fluorite-type PtGa2: calculated and measured properties

Superconducting temperature
- calculated, PBEsol+SOC: 1.9 K
- calculated, r2SCAN, by McMillan's formula: 2.6 K
- calculated, anisotropic Eliashberg theory in PBEsol: 1.9 K
- calculated, r2SCAN: 2.2 K
- calculated, isotropic Eliashberg theory in PBEsol: 1.9 K
- calculated, r2SCAN, by Allen and Dynes formula: 2.7 K
- calculated, PBEsol+SOC, by McMillan's formula: 2.2 K
- calculated, anisotropic Eliashberg theory in r2SCAN: 2.3 K
- calculated, isotropic Eliashberg theory in r2SCAN: 2.2 K
- calculated, PBEsol+SOC, by Allen and Dynes formula: 2.3 K
- measured: 1.8 K (CaF2 type)

Band gap
- calculated, revPBE+SOC: 0.00 eV
- calculated, PBEsol: 0.00 eV
- calculated, WC: 0.00 eV
- calculated, r2SCAN: 0.00 eV
- calculated, PBE: 0.00 eV
- calculated, optB86b-vdW: 0.00 eV
- calculated, MS2: 0.00 eV
- calculated, SCAN: 0.00 eV
- calculated, LAK: 0.00 eV
- calculated, MS-B86bl: 0.00 eV
- calculated, LDA: 0.00 eV
- calculated, revPBE: 0.00 eV
- calculated, HSE06: 0.00 eV
- calculated, LDA (VWN): 0.00 eV
- measured: 0 eV (CaF2 type, a metal, no gap)

Lattice constant a
- calculated, r2SCAN: 5.934 Å
- calculated, PBEsol: 5.922 Å
- calculated, PBE: 6.01 Å
- measured: 5.911 Å (diffraction)
- measured: 5.92 Å (fluorite, 298 K)

Volume
- calculated, PBEsol: 17.31 Å³/atom
- calculated, optB88-vdW: 18.13 Å³/atom
- calculated, PBE: 18.1 Å³/atom
- calculated, N12: 17.26 Å³/atom
- calculated, LDA: 16.93 Å³/atom
- calculated, RPBE: 18.55 Å³/atom
- calculated, revPBE: 18.4 Å³/atom
- calculated, HSE06: 17.52 Å³/atom
- calculated, WC: 17.35 Å³/atom
- calculated, PET-MAD-S 1.6 (machine-learned potential): 17.54 Å³/atom
- calculated, rSCAN: 17.37 Å³/atom
- calculated, r2SCAN: 17.42 Å³/atom
- calculated, rVV10: 18.8 Å³/atom
- calculated, SevenNet-0 (machine-learned potential): 18.03 Å³/atom
- measured: 17.21 Å³/atom (diffraction)

Resistivity at 300 K
- calculated, PBEsol+SOC: 12 μΩ cm
- calculated, PBEsol: 11.1 μΩ cm
- calculated, r2SCAN: 10.86 μΩ cm
- measured: 19.05 μΩ cm (single crystal, 293 K, four-probe)